First-principles data

DFT (r2SCAN) predicts that LiSm4Ni in F-43m, cubic has a density ρ of 6.77 g/cm^3 and a D(E_F) of 0.99 per eV per atom. DFT (r2SCAN) gives the (101) surface plane of Cu4CdZnGe2O8 in P1, triclinic (remark: may be polar) a surface energy of 0.66 J m⁻². DFT (r2SCAN) gives Ta4NbWRe4 in I4/mmm, tetragonal an average volume per atom of 16.3 A^3/atom. DFT (r2SCAN) predicts that BaHfSi3S9 in P-6c2 has an average volume per atom of 26.3 A^3/atom. hybrid DFT (HSE06) predicts that NaMgAlB26C6N20 in P3, trigonal has a computed E_g (direct) of 0.08 eV. r2SCANh gives Sr5CaCu12Si6Se24 in C2, monoclinic a magnetic moment of 0.00 μB/atom. DFT (r2SCAN) gives Ca16Ir in Im-3m a density ρ of 1.98 g/cm^3, a cohesive energy of 2.45 eV/atom and a D(E_F) of 1.076 per eV per atom. r2SCAN+rVV10 predicts that KPt2In2 in I4/mmm, tetragonal has a K_0 of 82 GPa. DFT (r2SCAN) predicts that Li2Si4O9 in P-1 has a computed band gap of 5.91 eV. DFT (r2SCAN) gives the (110) surface plane of Mg3Nb4O12F2 in C2/c, monoclinic a surface energy of 1.03 J m⁻². r2SCAN+rVV10 predicts that trigallium heptachloride in Pna2_1, orthorhombic has a computed band gap of 4.35 eV. DFT (r2SCAN) predicts that Nb2O5 in I4/m has an average volume per atom of 16.5 A^3/atom. In experiments on Nb2O5 (C2/c), the volume is 11.91 Å³/atom (diffraction). r2SCAN+rVV10 predicts that orthorhombic SiP in Cmc21 has a formation energy per atom of -0.17 eV/atom. As measured, it has a formation enthalpy of -62 kJ/mol, or -0.321 eV/atom (298 K, relative to white phosphorus). DFT (r2SCAN) gives erbium oxyfluoride in P2_1/c, monoclinic an average volume per atom of 13.6 A^3/atom. DFT (r2SCAN) predicts that the (10-10) surface plane of HgZr4N3 in P6_3/mmc, hexagonal has a work function Φ of 3.18 eV. hybrid DFT (HSE06) gives Sr7Mn16GeF48 in P31m, trigonal (remark: the magnetic order is undecided) a magnetic moment of 0.56 μB/atom.